First-principles data

Crystal  Space group  System  Theory  Remark  Result  experiment
LiO  #12  -  DFT-HSE06  -  calculated minimum direct band gap 5.096 eV  LiO (P63/mmc): optical gap = 3.0 eV (powder, 295 K, UV/Vis diffuse reflectance)
Y2In2AlN5  #166  -  DFT-r2SCAN  doubtful  average electron effective mass 0.42 m_e  -
wurtzite InP  -  -  DFT-HSE06  -  softest optical mode frequency at q = 0 (negative if unstable) 55.94 cm-1  -
NaCdPTe4  #82  -  MACE-MPA-0 (machine-learned potential)  without LO-TO splitting  highest-frequency Γ mode without LO–TO splitting 355 cm-1  -
MnAl  #221  -  DFT-r2SCAN  -  a 3.026 Å; mass density 4.910 g/cc; average nearest-neighbor distance 2.621 Å  a = 2.98 Å (CsCl type); MnAl (τ (L1_0), P4/mmm): density = 5.2 g/cm³
NbAsP  #12  shear strain of +1.2% between the [001] and [010] directions  DFT-PBEsol  without LO-TO splitting  highest-frequency Γ mode without LO–TO splitting 376 cm-1  -
HfPtPd2  #139  -  DFT-HSE06  -  electronic density of states near the Fermi level (within about 0.2 eV) 0.280 states/eV per atom; average electron speed at the Fermi level 6.704 10⁵ m/s  -
Zr8Pt2AgAu  #139  -  MS2  -  electronic density of states near the Fermi level (within about 0.4 eV) 0.630 states/eV per atom  -
In2GaAsPSb  #8  shear strain of +3.38% between the [100] and [010] directions  PET-MAD-S 1.6 (machine-learned potential)  -  softest optical mode frequency at q = 0 (negative if unstable) 54.69 cm-1  -
Sn2PAs  R3m  -  DFT-PBEsol  doubtful  low-frequency dielectric constant 12.5  -
Zr2VC3  #139  -  DFT-PBEsol  -  softest optical mode frequency at q = 0 (negative if unstable) 168.1 cm-1  -
RhCo7  #225  -  DFT-PBEsol  -  E_form 0.06 eV per atom  -
2H-SiC  P63mc  +0.5% uniaxial strain along [11-20]  DFT-HSE06  -  calculated bandgap energy 3.19 eV  unstrained SiC (2H, P63mc): band gap = 3.2 eV
VTa2  P-3m1  -  DFT-HSE06  -  electronic density of states near the Fermi level (within about 0.2 eV) 1.158 states/eV per atom; average electron speed at the Fermi level 3.597 10⁵ m/s  -
ZrTiPtSe6  #156  -  r2SCAN+D3(BJ)  -  average volume per atom 22.9 Å^3/atom  -
RuCu3  #65  -  DFT-HSE06  -  softest optical mode frequency at q = 0 (negative if unstable) 61.27 cm-1  -
PdAu2Cu9  P-3m1  -  DFT-PBEsol  -  elastic stiffness coefficient c33 299.9 GPa; elastic stiffness coefficient c44 57.18 GPa; ν_VRH 0.335; longitudinal wave velocity of the polycrystalline aggregate 4.708 km s⁻¹; S-wave velocity of the polycrystalline material 2.347 km s⁻¹; θD from the mean sound velocity 337.1 K  -
Al3B2Sb5  R3m  -  DFT-r2SCAN  -  average volume per atom 24.9 Å^3/atom  -
KMg4SbBi2  P4/mmm  -  DFT (LDA)  -  average volume per atom 29.6 Å^3/atom  -
SbF3  #40  0.5 GPa  evGW0@r2SCAN  -  calculated minimum direct band gap 7.858 eV  -
CsZnSbCl6  #149  -  DFT-PBEsol  -  elastic stiffness coefficient c33 18.02 GPa; elastic stiffness coefficient c44 6.03 GPa; ν_VRH 0.356; longitudinal wave velocity of the polycrystalline aggregate 2.793 km s⁻¹; S-wave velocity of the polycrystalline material 1.322 km s⁻¹; θD from the mean sound velocity 138.5 K  -
MoRu4Co  #146  under biaxial strain of +1.6% in the (0001) plane  BEEF-vdW  -  electronic density of states near the Fermi level (within about 0.2 eV) 1.287 states/eV per atom; energy difference ΔE with respect to the unstrained lattice 10.49 meV/atom; mean biaxial stress (tension positive) 7.794 GPa  -
Co2PtNiSi2  #115  -  PET-OMat-S (machine-learned potential)  -  average volume per atom 13.2 Å^3/atom  -
KNaOsO4  #82  -  DFT-PBEsol  -  average volume per atom 19.4 Å^3/atom  -